First-principles data

1. Al2CO (R3m), on the lattice of Ga2CO: rSCAN theoretical band gap Eg 0.00 eV
2. Al2LuO6Y (P4/mmm), at 4 GPa: PBE theoretical band gap Eg 2.98 eV
3. phenacite-type Ge3N4, relaxed from P63/m: mBJ theoretical band gap Eg 3.15 eV
4. Hg2AsI (R3m): HSE06+D3(BJ) theoretical band gap Eg 0.00 eV
5. wurtzite CdS, at 4 GPa: HSE06@PBE theoretical band gap Eg 2.17 eV [observed: CdS (wurtzite, P63mc) at ambient pressure: band gap = 2.42 eV (at Γ)]
6. InGaO3 (R32), +2.4% biaxial strain in the (0001) plane: PBEsol theoretical band gap Eg 1.00 eV [observed: unstrained InGaO3 (β-Ga2O3 type, C2/m): band gap = 3.3 eV (approximate)]
7. Co2Fe (C2/m), biaxially strained by +3% in the (001) plane, cell otherwise fixed: PW91 theoretical band gap Eg 0.00 eV
8. Fe2P-type BaI2: revPBE theoretical band gap Eg 3.18 eV
9. Pr2CuO4 (I4/mmm), -3% uniaxial strain along [100]: PBEsol theoretical band gap Eg 0.00 eV
10. Cr3N8Nb2Zr3 (Pm): r²SCAN theoretical band gap Eg 0.00 eV
11. 4H-CSi (P6_3mc), (0001) plane strained biaxially by -0.8%: PBE0 theoretical band gap Eg 4.04 eV [observed: unstrained CSi (4H polytype, P63mc): band gap = 3.26 eV]
12. CaTe (Fm-3m), with the lattice vectors of PbTe: PBEsol theoretical band gap Eg 1.67 eV [observed: unstrained CaTe (Fm-3m): optical gap = 4.1 eV]